[DFT (PBEsol)] NaLiCrO4 in Cmcm: a = 6.082 Å, b-axis lattice constant = 9.025 Å, unit-cell parameter c = 6.358 Å, theoretical density = 2.777 g/cm³, mean NN distance = 1.795 Å, shortest Li–X distance (X in the first shell) = 1.973 Å
[MACE-MPA-0 (machine-learned potential)] scandium barium tantalum oxide (ScBa2TaO6) in #25: formation energy per atom = -3.28 eV per atom
[MACE-MPA-0 (machine-learned potential)] MgZn3O4 in P3m1 (remark: without LO-TO splitting): highest-frequency Γ mode without LO–TO splitting = 544 cm⁻¹
[DFT (PBEsol)] Pb2HfZrO6 in Fm-3m: formation energy per atom = -2.51 eV per atom
[vdW-DF-C09] HfW3N4 in Cmmm: volume per atom = 10.5 A^3/atom
[DFT (PBEsol)] GaAl3O6 in R-3, +1.5% uniaxial strain along [0001]: energy difference ΔE with respect to the unstrained lattice = 1.795 meV atom⁻¹, stress along the uniaxial loading direction (positive for tension) = 4.296 GPa
[DFT (PBE)] hafnium titanium zirconium sulfide (HfTiZr2S8) in #21, under biaxial strain of +1.5% in the (100) plane: energy difference ΔE with respect to the unstrained lattice = 1.948 meV atom⁻¹, mean biaxial stress (tension positive) = 0.962 GPa
[MS2] SnSi3 in P3m1, -1.6% uniaxial strain along [11-20] (remark: doubtful: the gap is so narrow that the bands may be crossed or inverted): calculated minimum direct band gap = 0.607 eV
[r2SCAN+D3(BJ)] phenacite-type Ge3N4, under biaxial strain of -1% in the (0001) plane: volume per atom = 12.1 A^3/atom
[DFT (PBEsol)] CN4V5 in #166: calculated band gap E_g = 0.00 eV
[PET-OMAD-S (machine-learned potential)] indium aluminum arsenide (In4AlAs5) in #8, ε_[010] = -3%, uniaxial: volume per atom = 26.7 A^3/atom
[PET-MAD-S 1.6 (machine-learned potential)] lithium indium carbide (LiInC12) in #191: lowest optical phonon frequency at Γ (imaginary shown as negative) = -30.98 cm⁻¹
[DFT (PBE)] GeSSe, two-dimensional (2D) nanosheet: average in-plane Young's modulus of the sheet = 73.92 N/m
[rev-vdW-DF2] alpha-BeCl2 in #72: volume per atom = 21.9 A^3/atom [experimental value: volume 22.58 Å³/atom (diffraction)]
[DFT (PBE)] HfO8SiZn4 in #82: m_e* = 0.35 m_0
[SevenNet-0 (machine-learned potential)] strontium copper oxide (Sr2CuO3) in #71, ε_[010] = -1.5%, uniaxial: volume per atom = 14.8 A^3/atom [experimental value: unstrained Sr2CuO3 (Immm): volume 14.54 Å³/atom (diffraction)]